{"compound": "Tb2CuO4", "space_group": "Cmce", "method": "r²SCAN+U", "mass density [g/cm³]": 8.36, "energy above the convex hull of competing phases [meV atom⁻¹]": 5}
{"compound": "NaWO3", "space_group": "Pm-3m", "method": "r2SCAN", "E_f [eV per atom]": -2.3}
{"compound": "SrMn7O8", "space_group": "P3m1", "method": "r²SCAN+U", "mass density [g/cm³]": 4.42, "energy above the convex hull of competing phases [meV atom⁻¹]": 47}
{"compound": "BeP", "space_group": "P42/mnm", "method": "r²SCAN+rVV10", "magnetic moment per atom [μ_B/atom]": 0.0}
{"compound": "Co2TiIn", "space_group": "Fm-3m", "system": "(110) surface", "method": "r2SCAN", "work function φ [eV]": 4.5}
{"compound": "Heusler Fe2TiSn", "space_group": "Fm-3m", "method": "r2SCAN", "theoretical energy band gap [eV]": 0.0}
{"compound": "Zn3AlSb3", "space_group": "P-6m2", "method": "r²SCAN+rVV10", "mass density [g/cm³]": 5.66, "energy above the convex hull of competing phases [meV atom⁻¹]": 232, "cohesive energy [eV per atom]": 2.32, "D(E_F) [per eV per atom]": 0.21}
{"compound": "YCo10Al2", "space_group": "Immm", "system": "double counting: fixed, bands: r2scan, kelvin: 600", "method": "r²SCAN+DMFT at 600 K with a fixed double counting", "relative DMFT spectral weight of the magnetic ions at the poorer gap edge (taken as 0 for no gap or a gap set by a wide band) [%]": 0.00, "mean persistent Co moment (DMFT) [Bohr magnetons]": 0.48}
{"compound": "ramsdellite manganese dioxide", "space_group": "Pnma", "method": "r2SCAN", "cell volume per atom [Å3/atom]": 10, "measured": "volume 9.96 Å³/atom (diffraction)"}
{"compound": "Ti3ON3", "space_group": "I-43m", "method": "PBEsol+DMFT at 600 K", "relative DMFT spectral weight of the magnetic ions at the poorer gap edge (taken as 0 for no gap or a gap set by a wide band) [%]": 0.00}
{"compound": "PbInTeI", "space_group": "Pmm2", "method": "r²SCAN+rVV10", "modulus of rigidity [GPa]": 10, "Young's modulus [GPa]": 26}
{"compound": "Sr2TiSiO6", "space_group": "C2", "method": "r2SCAN", "mass density [g/cm³]": 4.08, "energy above the convex hull of competing phases [meV atom⁻¹]": 92, "cohesive energy [eV per atom]": 6.27}